{"formula": "CePt3B", "sg": "P4mm, no. 99", "lab value": "band gap = 0 eV (a metal, no gap)", "xc": "r2SCAN", "calculated energy gap including spin-orbit interaction [eV]": 0.00}
{"formula": "Rb2SrUSe4", "sg": "P2/m, no. 10", "xc": "r2SCAN+rVV10", "average Rb Bader charge [e]": 0.79, "average Sr Bader charge [e]": 1.50, "average U Bader charge [e]": 2.01, "average Se Bader charge [e]": -1.27}